Computed values

CdO2 (space group Pnnm); r2SCAN+rVV10; theoretical electronic band gap: 1.4 eV
Lu3NbO7 (space group C2221, no. 20); HSE06; theoretical electronic band gap: 4.3 eV; vs observed: Lu3NbO7 (alloy, Fm-3m): band gap = 3.8 eV (absorption edge in optical transmission)
Ga2MgS4 (space group C2/c, no. 15); HSE06; theoretical electronic band gap: 3.2 eV
GaKS2 (space group I-42d, no. 122); HSE06; theoretical electronic band gap: 3.7 eV
Al6Be2CsO18ScV2 (space group R-3m, no. 166); HSE06; theoretical electronic band gap: 4.5 eV
B3Cs2N3O (space group P321, no. 150); HSE06; theoretical electronic band gap: 1.5 eV
K3Ca12Bi4Se3I3Br6 (space group Pm-3n); HSE06; theoretical electronic band gap: 2.3 eV
Ba23HgMo8O48 (space group P-1); r2SCANh; theoretical electronic band gap: 2.9 eV
Na2ZnZrSe4 (space group Cm); DD-r2SCANH with spin-orbit coupling; theoretical electronic band gap: 1.5 eV
NiSe4Ta2Te (space group Cmcm, no. 63); r2SCAN+rVV10; theoretical electronic band gap: 0.0 eV
Ag10FO16P4Ru (space group C2, no. 5); r2SCANh; theoretical electronic band gap: 1.6 eV
AsFeO3 (space group P21/c, no. 14); r2SCAN+U; theoretical electronic band gap: 2.4 eV
Al3CoO6 (space group R3, no. 146); r2SCAN+U; theoretical electronic band gap: 3.4 eV
Ba5O15Ru4 (space group R-3m, no. 166); HSE06; theoretical electronic band gap: 1.8 eV
Cl3CsSn (space group Pna21, no. 33); r2SCAN+rVV10; theoretical electronic band gap: 2.8 eV; vs observed: Cl3CsSn (cubic perovskite, Pm-3m): band gap = 2.83 eV (powder, 300 K, UV-visible diffuse reflectance)
OPaTe (space group P4/nmm, no. 129); r2SCAN; theoretical electronic band gap: 0.0 eV
O3PtSr (space group Pnma, no. 62); HSE06; theoretical electronic band gap: 1.8 eV
CdS3Sc2Se (space group R-3m, no. 166); DD-r2SCANH with spin-orbit coupling; theoretical electronic band gap: 2.0 eV
EuZn7Ni8(CN)32 (space group C2); HSE06; theoretical electronic band gap: 2.0 eV
AlCa2NbO6 (space group R3, no. 146); r2SCAN; theoretical electronic band gap: 4.3 eV
GeO4Zn2 (space group R-3, no. 148); HSE06; theoretical electronic band gap: 4.1 eV; vs observed: band gap = 4.4 eV (powder, diffuse reflectance)
CsLaSi2Te2O12 (space group P-3); HSE06; theoretical electronic band gap: 5.5 eV
Chevrel-phase Mo6NdS8; r2SCAN (remark: 4f levels left out); theoretical electronic band gap: 0.0 eV; vs observed: band gap = 0 eV (Chevrel phase, a metal, no gap)
GaGeIrPdTe2 (space group P21/c, no. 14); HSE06; theoretical electronic band gap: 0.6 eV